First-principles data

We ran BEEF-vdW on GaAl5N5Sb (P3m1) (+2.25% biaxial strain in the (0001) plane) and found that its electronic DOS in a window of about ±0.4 eV centered on the Fermi energy is 0.103 states/eV per atom.
We ran rev-vdW-DF2 on Al2GaPAs2 (Imm2, no. 44) (+6.75% shear, axes [100] and [001]) (remark: doubtful) and found that its me* is 0.20 m_0.
We ran PET-MAD-S 1.6 (machine-learned potential) on Pt8Zr (I4/mmm) and found that its formation energy per atom is -0.54 eV per atom.
When HfTi5Ga2O2 (Amm2) is calculated with SCAN+rVV10, the electronic DOS in a window of about ±0.2 eV centered on the Fermi energy is 0.609 states/eV per atom.
We ran OFR2 on rocksaline MgWN2 and found that its atomic volume is 9.7 A^3/atom.
When PtSn4 (Ccce, no. 68) (+1% uniaxial deformation along [100], cell otherwise fixed) is calculated with HSE06, the electronic DOS in a window of about ±0.2 eV centered on the Fermi energy is 0.237 states/eV per atom, the strain-induced change in total energy is 1.045 meV/atom and the uniaxial stress (+ tensile, − compressive) is 1.428 GPa.
We ran PBEsol on BaZn2O3 (Immm) and found that its wavenumber of the lowest-lying optical phonon at the Brillouin zone centre (negative if imaginary) is 86.75 1/cm, its average electronic part of the relative permittivity is 4.887 and its polarization-averaged long-wavelength refractive index is 2.211.
When Sr4Sn3Si (Pmm2) (-1.5% uniaxial strain along [001]) is calculated with LDA, the atomic volume is 30.7 A^3/atom.
We ran LDA on LaRuSi2 (Cmcm) and found that its electronic DOS in a window of about ±0.2 eV centered on the Fermi energy is 0.474 states/eV per atom.
When InGa3Al3Sb7 (R3m) is calculated with r²SCAN+D3(BJ)-ATM+SOC (remark: doubtful: it includes the strain energy of another functional's geometry), the formation energy per atom is -0.21 eV per atom.
When purple plague (AuAl2) (Fm-3m) (+4.5% shear strain between [001] and [110]) is calculated with SCAN, the electronic DOS in a window of about ±0.2 eV centered on the Fermi energy is 0.291 states/eV per atom, the mean Fermi speed is 10.92 10⁵ m/s, the strain-induced change in total energy is 6.585 meV/atom and the σ_shear is 2.825 GPa.
When SiSb4Se7 (P-3m1, no. 164) is calculated with r²SCAN+rVV10, the ρ is 5.707 g/cm3, the mean nearest-neighbor separation is 2.792 Å, the cell parameter a is 3.994 Å, the c-axis lattice parameter is 22.49 Å and the average distance from the Sb site to its 6 nearest neighbors is 2.889 Å.
We ran r2SCAN on Ag7Co3 (C2/m) and found that its average first-shell bond length around the Co site is 2.681 Å.
When Sn7Si2C3 (Cm, no. 8) is calculated with MACE-MPA-0 (machine-learned potential) (remark: without LO-TO splitting), the highest optical phonon frequency at Γ is 485 1/cm.
When BaSn2 (Pnma) is calculated with HSE06, the atomic volume is 37.0 A^3/atom. As measured, BaSn2 (P-3m1) has a volume of 34.65 Å³/atom (293 K, diffraction).
We ran r2SCAN on SrAg3Al2 (P6/mmm, no. 191) and found that its atomic volume is 20.7 A^3/atom.
We ran rSCAN on V2Ir3Zn (P4/mmm, no. 123) and found that its electronic DOS in a window of about ±0.2 eV centered on the Fermi energy is 0.866 states/eV per atom.
When CTe2 (P42/mnm) is calculated with LAK, the harmonic mean of the directional hole effective masses is 0.469 m_0.
We ran SevenNet-0 (machine-learned potential) on Ni3Fe (Pmmn, no. 59) (biaxially strained by -1% in the (001) plane) and found that its strain-induced change in total energy is 1.792 meV/atom and its average in-plane stress (tensile positive) is -2.615 GPa.
When TaCoCu2 (Pmmn) is calculated with PBEsol, the electronic DOS in a window of about ±0.2 eV centered on the Fermi energy is 0.471 states/eV per atom.
We ran BLYP on Ca2Ni6GaC (R-3m, no. 166) (remark: doubtful: it includes the strain energy of another functional's geometry) and found that its formation energy per atom is -0.32 eV per atom.
We ran r2SCAN on TlC4O2F2 (P-1, no. 2) (+1.5% strain applied along the [010] axis) and found that its strain-induced change in total energy is 0.009 meV/atom and its uniaxial stress (+ tensile, − compressive) is 0.294 GPa.
We ran PET-OMat-S (machine-learned potential) on KCu4Bi3 (P4/mmm, no. 123) and found that its compression modulus is 40 GPa.
When barium titanium selenide (BaTiSe3) (P3m1, no. 156) is calculated with optB88-vdW, the atomic volume is 27.6 A^3/atom.